LDA gives a neutral H interstitial in ScGa3Al3N7 [Cm] (42-atom cell) a calculated widest gap near the Fermi level of 2.690 eV and a calculated gap between filled and empty levels of 0.000 eV. HSE06 predicts that a neutral missing sulfur atom (site 3 of 8) in Zn$_{7}$HgS$_{8}$ [#8] (cell size N$_{atoms}$ = 32) has a calculated widest gap near the Fermi level of 2.340 eV and a calculated gap between filled and empty levels of 2.340 eV. r²SCAN predicts that neutral tin on the selenium site (next to 2 Ge and 1 Sn) in a sheet of Ge$_{6}$SnSe$_{8}$ (cell size N$_{atoms}$ = 30) has a calculated widest gap near the Fermi level of 0.521 eV and a calculated gap between filled and empty levels of 0.521 eV. HSE06 predicts that Na substituting for Li in LiCu3TiTe4 [P-43m] (1 in 4) has a calculated widest gap near the Fermi level of 1.827 eV and a calculated gap between filled and empty levels of 1.827 eV. In experiments on undoped LiCu3TiTe4 (P-43m), the band gap is 1.34 eV (powder, diffuse reflectance). HSE06+SOC predicts that chlorine on the iodine site in CsH$_{2}$I [#59] (sublattice concentration 1/8) has a calculated widest gap near the Fermi level of 5.142 eV and a calculated gap between filled and empty levels of 5.142 eV. DD-r2SCANH gives calcium on the strontium site in Bi$_{2}$Mg$_{2}$Sr [#2] (sublattice concentration 1/5) a calculated widest gap near the Fermi level of 0.711 eV and a calculated gap between filled and empty levels of 0.711 eV. HSE06 gives sulfur on the tellurium site (site 1 of 7) in HgCd$_{6}$Te$_{7}$ [#1] (sublattice concentration 1/14) a calculated widest gap near the Fermi level of 1.212 eV and a calculated gap between filled and empty levels of 1.212 eV. mBJ predicts that β-Ge3N4 [P63/m] has a calculated widest gap near the Fermi level of 3.348 eV and a calculated gap between filled and empty levels of 3.348 eV. r²SCAN gives sodium on the copper site in chalcopyrite CuBSe$_{2}$ [#122] (sublattice concentration 1/8) a calculated widest gap near the Fermi level of 1.698 eV and a calculated gap between filled and empty levels of 1.698 eV. r2SCAN+D3(BJ) gives antimony on the bismuth site (site 1 of 2) in Bi$_{2}$Ca$_{2}$O$_{7}$ [#74] (sublattice concentration 1/8) a calculated widest gap near the Fermi level of 1.048 eV and a calculated gap between filled and empty levels of 1.048 eV. PBEsol gives a neutral missing aluminum atom (site 2 of 2) in Al$_{3}$Ga$_{4}$As$_{7}$ [#5] (cell size N$_{atoms}$ = 56) a calculated widest gap near the Fermi level of 0.915 eV and a calculated gap between filled and empty levels of 0.000 eV. evGW@r2SCAN gives Pb substituting for Bi (8-fold site) in Bi3O4Br [P4/mmm] (1 in 12) (remark: doubtful) a calculated widest gap near the Fermi level of 1.315 eV. BEEF-vdW gives sulfur on the arsenic site (site 5 of 6) in Ga$_{5}$BAs$_{6}$ [#1] (sublattice concentration 1/24) a calculated widest gap near the Fermi level of 0.470 eV and a calculated gap between filled and empty levels of 0.000 eV. AM05 predicts that sulfur on the oxygen site (4-fold site) in ZnCu$_{2}$SiO$_{4}$ [#12] (sublattice concentration 1/16) has a calculated widest gap near the Fermi level of 1.180 eV and a calculated gap between filled and empty levels of 1.180 eV. HSE06 gives In$_{2}$SrO$_{4}$ [#227] a calculated widest gap near the Fermi level of 3.322 eV and a calculated gap between filled and empty levels of 3.322 eV. Experimentally, In2SrO4 (orthorhombic, Pnma) has a band gap of 3.67 eV (powder, diffuse reflectance). SCAN0 gives neutral chromium on the phosphorus site in VCrP$_{2}$O$_{8}$F$_{2}$ [#2] (cell size N$_{atoms}$ = 28) a calculated widest gap near the Fermi level of 3.246 eV, a calculated gap between filled and empty levels of 3.246 eV, a net spin moment of the cell of 7 μB and a largest spin moment on one atom of 2.849 μB.